Calculated properties

Task: estimate the r²SCAN result for NaBaLaWO₆ [#216].
Answer: volumetric mass density 6.121 g/cm^3, mean nearest-neighbour (NN) spacing 2.192 Å, lattice parameter a 8.565 Å and La-site bond length averaged over the 6 nearest neighbours 2.355 Å

Q: What does r²SCAN give for AlB2 [P6/mmm]?
A: The volumetric mass density is 3.183 g/cm^3, the mean nearest-neighbour (NN) spacing is 1.945 Å, the lattice parameter a is 2.995 Å, the c lattice constant is 3.263 Å and the avg. distance from Al to its 12 NNs is 2.377 Å.
In experiments on it, the density is 3.19 g/cm³ (hexagonal, X-ray) and a = 3.006, c = 3.254 Å (295 K, powder XRD).

Task: estimate the r²SCAN result for Y₄AsP₂Te [#65].
Answer: volumetric mass density 5.172 g/cm^3, mean nearest-neighbour (NN) spacing 2.872 Å, lattice parameter a 8.284 Å, lattice parameter b 11.67 Å, c lattice constant 4.118 Å and Y-site bond length averaged over the 6 nearest neighbours 2.921 Å

Q: What does PBEsol give for AgLa [#221]?
A: The volumetric mass density is 7.758 g/cm^3, the mean nearest-neighbour (NN) spacing is 3.249 Å, the lattice parameter a is 3.752 Å and the Ag-site bond length averaged over the 8 nearest neighbours is 3.249 Å.
Experimentally, AgLa (Pm-3m) has a = 3.79 Å (CsCl type).

Task: estimate the r²SCAN result for ordered Cs₀.₅K₀.₅CdAs [#99].
Answer: volumetric mass density 4.961 g/cm^3, mean nearest-neighbour (NN) spacing 3.046 Å, lattice parameter a 4.619 Å, c lattice constant 8.577 Å and Cs-site bond length averaged over the 9 nearest neighbours 3.754 Å

Task: estimate the r²SCAN result for NaAl2BiO6 [R3].
Answer: volumetric mass density 6.089 g/cm^3, mean nearest-neighbour (NN) spacing 1.935 Å, lattice parameter a 5.171 Å, c lattice constant 13.49 Å and average Al-site bond length (first coordination sphere) 1.935 Å

Q: What does r²SCAN give for ZnInGaGeN4 [Pm]?
A: The volumetric mass density is 6.330 g/cm^3, the mean nearest-neighbour (NN) spacing is 1.909 Å, the lattice parameter a is 4.611 Å, the lattice parameter b is 3.249 Å, the c lattice constant is 6.629 Å and the cell angle beta (conventional cell) is 90.19 deg.

Task: estimate the r²SCAN result for Zr₃VCo₂ [#42].
Answer: volumetric mass density 7.339 g/cm^3, mean nearest-neighbour (NN) spacing 2.626 Å, lattice parameter a 5.290 Å, lattice parameter b 8.629 Å, c lattice constant 8.773 Å and avg. distance from V to its 15 NNs 3.056 Å

Q: What does r²SCAN give for RbMgAuSe₂ [#67]?
A: The volumetric mass density is 5.402 g/cm^3, the mean nearest-neighbour (NN) spacing is 2.694 Å, the lattice parameter a is 6.531 Å, the lattice parameter b is 14.35 Å, the c lattice constant is 6.097 Å and the Se-site bond length averaged over the 3 nearest neighbours is 2.555 Å.

Q: What does r²SCAN give for ScPd₅Sb [#123]?
A: The volumetric mass density is 9.674 g/cm^3, the mean nearest-neighbour (NN) spacing is 2.699 Å, the lattice parameter a is 4.047 Å, the c lattice constant is 7.324 Å and the Sb-site bond length averaged over the 8 nearest neighbours is 2.657 Å.

Q: What does HSE06 give for MgPbSe2 [Pmn21]?
A: The volumetric mass density is 5.903 g/cm^3, the mean nearest-neighbour (NN) spacing is 2.739 Å, the lattice parameter a is 3.976 Å, the lattice parameter b is 10.27 Å, the c lattice constant is 5.366 Å and the Pb-site bond length averaged over the 4 nearest neighbours is 2.992 Å.

Q: What does r²SCAN give for YPt3B2 [P6/mmm]?
A: The volumetric mass density is 13.68 g/cm^3, the mean nearest-neighbour (NN) spacing is 2.424 Å, the lattice parameter a is 5.402 Å, the c lattice constant is 3.341 Å and the Pt-site bond length averaged over the 4 nearest neighbours is 2.285 Å.

Task: estimate the PBEsol result for Mg₃Cu₆AlGa₂ [#12].
Answer: volumetric mass density 6.225 g/cm^3, mean nearest-neighbour (NN) spacing 2.602 Å, lattice parameter a 8.638 Å, lattice parameter b 5.899 Å, c lattice constant 6.686 Å and cell angle beta (conventional cell) 103.6 deg

Task: estimate the PBEsol result for LaMnSi [#129].
Answer: volumetric mass density 6.223 g/cm^3, mean nearest-neighbour (NN) spacing 2.598 Å, lattice parameter a 3.980 Å, c lattice constant 7.476 Å and Si-site bond length averaged over the 4 nearest neighbours 2.383 Å
In experiments on LaMnSi (P4/nmm), a = 4.181 Å.

Q: What does r²SCAN give for metacinnabar (HgS)?
A: The volumetric mass density is 7.416 g/cm^3, the mean nearest-neighbour (NN) spacing is 2.567 Å, the lattice parameter a is 5.929 Å and the avg. distance from Hg to its 4 NNs is 2.567 Å.
Measurements on it find a density of 7.7 g/cm³ (zincblende, 300 K) and a = 5.815 Å (zincblende).

Task: estimate the r2SCAN+D3(BJ) result for gray As [R-3m] (-3% uniaxial strain along [11-20]).
Answer: volumetric mass density 5.702 g/cm^3, mean nearest-neighbour (NN) spacing 2.487 Å and shortest bond length from As to its first coordination sphere 2.487 Å
Experimentally, unstrained As (gray arsenic (α), R-3m) has a density of 5.73 g/cm³.

Task: estimate the r²SCAN result for InB₃As₄ [#115].
Answer: volumetric mass density 5.537 g/cm^3, mean nearest-neighbour (NN) spacing 2.170 Å, lattice parameter a 3.550 Å, c lattice constant 10.64 Å and average As-site bond length (first coordination sphere) 2.121 Å

Task: estimate the rVV10 result for ReSTe [#187].
Answer: volumetric mass density 8.679 g/cm^3, mean nearest-neighbour (NN) spacing 2.592 Å, lattice parameter a 3.413 Å, c lattice constant 13.12 Å and Re-site bond length averaged over the 6 nearest neighbours 2.592 Å

Task: estimate the r²SCAN result for CsYS₂O₈ [#164].
Answer: volumetric mass density 3.096 g/cm^3, mean nearest-neighbour (NN) spacing 1.686 Å, lattice parameter a 5.466 Å, c lattice constant 8.580 Å and Y-site bond length averaged over the 6 nearest neighbours 2.226 Å

Q: What does PBEsol give for Ti₃Ni [#123]?
A: The volumetric mass density is 5.718 g/cm^3, the mean nearest-neighbour (NN) spacing is 2.633 Å, the lattice parameter a is 2.960 Å, the c lattice constant is 6.704 Å and the average Ti-site bond length (first coordination sphere) is 2.811 Å.

Q: What does r²SCAN give for WVRu6 [P-6m2]?
A: The volumetric mass density is 12.68 g/cm^3, the mean nearest-neighbour (NN) spacing is 2.652 Å, the lattice parameter a is 5.446 Å, the c lattice constant is 4.287 Å and the V-site bond length averaged over the 12 nearest neighbours is 2.680 Å.

Task: estimate the r²SCAN result for ZrSi₂ [#191].
Answer: volumetric mass density 4.927 g/cm^3, mean nearest-neighbour (NN) spacing 2.516 Å, lattice parameter a 4.004 Å, c lattice constant 3.577 Å and minimum nearest-neighbour distance for Zr 2.923 Å
In the lab, ZrSi2 (phase not stated) shows a density of 4.88 g/cm³ (orthorhombic).

Task: estimate the PBEsol result for CoS₂ [#58].
Answer: volumetric mass density 5.002 g/cm^3, mean nearest-neighbour (NN) spacing 2.195 Å, lattice parameter a 4.440 Å, lattice parameter b 5.399 Å, c lattice constant 3.409 Å and S-site bond length averaged over the 3 nearest neighbours 2.224 Å
Measurements on CoS2 (cattierite, Pa-3) find a density of 4.8213 g/cm³ (X-ray density).

Q: What does r²SCAN give for Sc₂RhNi [#123]?
A: The volumetric mass density is 6.491 g/cm^3, the mean nearest-neighbour (NN) spacing is 2.746 Å, the lattice parameter a is 3.177 Å, the c lattice constant is 6.374 Å and the Ni-site bond length averaged over the 14 nearest neighbours is 2.927 Å.

Q: What does r²SCAN give for ZrV₃Ru₄ [#229]?
A: The volumetric mass density is 9.314 g/cm^3, the mean nearest-neighbour (NN) spacing is 2.658 Å, the lattice parameter a is 6.137 Å, the avg. distance from V to its 8 NNs is 2.658 Å and the avg. distance from Zr to its 8 NNs is 2.658 Å.

Task: estimate the r²SCAN result for RbLiZrF₆ [#149].
Answer: volumetric mass density 3.198 g/cm^3, mean nearest-neighbour (NN) spacing 2.109 Å, lattice parameter a 5.412 Å, c lattice constant 6.092 Å and Zr-site bond length averaged over the 6 nearest neighbours 2.016 Å

Task: estimate the r²SCAN result for Mg₂ZnS₃ [#164].
Answer: volumetric mass density 3.405 g/cm^3, mean nearest-neighbour (NN) spacing 2.567 Å, lattice parameter a 3.644 Å, c lattice constant 8.913 Å and S-site bond length averaged over the 6 nearest neighbours 2.576 Å

Task: estimate the PBEsol result for BaZn₂Ge₂ [#139].
Answer: volumetric mass density 6.563 g/cm^3, mean nearest-neighbour (NN) spacing 2.750 Å, lattice parameter a 4.498 Å, c lattice constant 10.34 Å and Zn-site bond length averaged over the 4 nearest neighbours 2.599 Å
When BaZn2Ge2 (I4/mmm) is measured, a = 4.527, c = 10.555 Å (X-ray diffraction).

Task: estimate the PBEsol result for SrPbHf₂S₂O₄ [#8].
Answer: volumetric mass density 7.671 g/cm^3, mean nearest-neighbour (NN) spacing 2.269 Å, lattice parameter a 8.195 Å, lattice parameter b 8.106 Å, c lattice constant 6.389 Å and cell angle beta (conventional cell) 127.3 deg

Q: What does r²SCAN give for MgCu₂GeSeTe₃ [#8]?
A: The volumetric mass density is 5.293 g/cm^3, the mean nearest-neighbour (NN) spacing is 2.504 Å, the lattice parameter a is 8.565 Å, the lattice parameter b is 8.571 Å, the c lattice constant is 7.227 Å and the cell angle beta (conventional cell) is 125.8 deg.

Q: What does r²SCAN give for Li2AgBiS4 [I-42m]?
A: The volumetric mass density is 4.129 g/cm^3, the mean nearest-neighbour (NN) spacing is 2.444 Å, the lattice parameter a is 5.797 Å, the c lattice constant is 10.98 Å and the Bi-site bond length averaged over the 4 nearest neighbours is 2.483 Å.

Q: What does r²SCAN give for Mo₃C₂ [#12]?
A: The volumetric mass density is 8.950 g/cm^3, the mean nearest-neighbour (NN) spacing is 2.118 Å, the lattice parameter a is 5.209 Å, the lattice parameter b is 9.004 Å, the c lattice constant is 5.238 Å and the cell angle beta (conventional cell) is 109.6 deg.